Computed values

brownmillerite-type Ca₂MnGaO₅ (space group Ima2) by r²SCAN+U+rVV10 => volume 12.1 Å³ per atom
CrSbS (space group P213) by r²SCAN => density 5.67 g/cm³, energy above competing phases 140 meV/atom, cohesive energy 3.47 eV/atom
Ag₃AuBr₆ (space group P2/m) by HSEsol => theoretical band gap 0.00 eV
NaAgAl₂S₄ (space group I4̄) by r²SCAN => net moment 0.00 μB per atom
CsClO₄ (space group F4̄3m) by HSE => theoretical least direct gap 7.23 eV
ScHBr₂ (space group P6₃/mmc) by r²SCAN+rVV10 => density 4.43 g/cm³, energy above competing phases -9 meV/atom, cohesive energy 3.91 eV/atom
CdFeTeO₆ (space group P312) by r²SCAN+U => energy of formation -1.30 eV per atom
Si₅O(PO₄)₆ (space group R3̄) by DD-r²SCANH => theoretical band gap 10.62 eV
Ca₃Rh₂Be₂Si₄ (space group Immm) by r²SCAN => volume 17.7 Å³ per atom
Li₂Mn₄CdP₄ (space group P222) by r²SCAN => volume 18.2 Å³ per atom
UPSe (space group P4/nmm) by r²SCAN => energy of formation -1.27 eV per atom
CsHgScTe3 (space group Cmcm) by r²SCAN => volume 36.1 Å³ per atom
RbCuCl₂F (space group C2/c) by r²SCAN => largest atomic moment 0.68 μB, magnetisation 0.00 T, lead of parallel spins over the best other order -1 meV per magnetic atom
AsO₂F (space group P1̄) by r²SCAN+D4 => net moment 0.00 μB per atom
MnRhP (space group P4/nmm) by r²SCAN => net moment 1.12 μB per atom [measured: MnRhP (P-62m): saturation moment per atom 1 μB (4.2 K, magnetization)]
K4MgH6 (space group R-3c) by r²SCAN+rVV10 => volume 17.9 Å³ per atom
Cr₃CAs (space group Cmcm) by r²SCAN => net moment 0.60 μB per atom
K₂PdSe₂ (space group Immm) by r²SCAN => energy of formation -1.06 eV per atom
Sr₂HfZrO₆ (space group P2₁/c) by GGA-PBE => volume 14.0 Å³ per atom
SmMnO₃ (space group Pnma) by r²SCAN+U => density 7.12 g/cm³, energy above competing phases -56 meV/atom
TiGeBr₆ (space group P31m) by HSE06+D3 => theoretical band gap 1.91 eV
LiSrC2N (space group Pm) by GGA-PBEsol => energy of formation -0.34 eV per atom
KAu₂CrF₆ (space group P3̄1m) by r²SCAN+U => largest atomic moment 2.40 μB, magnetisation 0.00 T, lead of parallel spins over the best other order -1 meV per magnetic atom
ZnNiMnO₄ (space group Imma) by GGA-PBE => energy of formation -1.36 eV per atom
MoSbCl8 (space group Immm) by r²SCAN+U+rVV10 => energy of formation -0.91 eV per atom
CsHg₂Br₅ (space group P2₁/m) by GGA-PBE => volume 40.3 Å³ per atom [measured: volume 35.19 Å³/atom (diffraction)]
RbCdScF₆ (space group F4̄3m) by r²SCAN => theoretical least direct gap 6.81 eV
La₃LuHf₄O₁₄ (space group R3̄m) by r²SCANh => theoretical band gap 5.25 eV
Ca(OH)₂ (space group Cm) by r²SCAN+D3 => energy of formation -2.00 eV per atom [measured: Ca(OH)2 (portlandite, P-3m1): formation enthalpy -235.8 kcal/mol (298 K)]
CaZn₂N₂ (space group P3̄m1) by r²SCAN => net moment 0.00 μB per atom
Tl₃AlF₆ (space group R3̄) by AFQMC on the volume (against r²SCAN+rVV10) => correction by AFQMC to the volume 4.1 %
CaSn₂ (space group Cmcm) by r²SCAN => energy of formation -0.43 eV per atom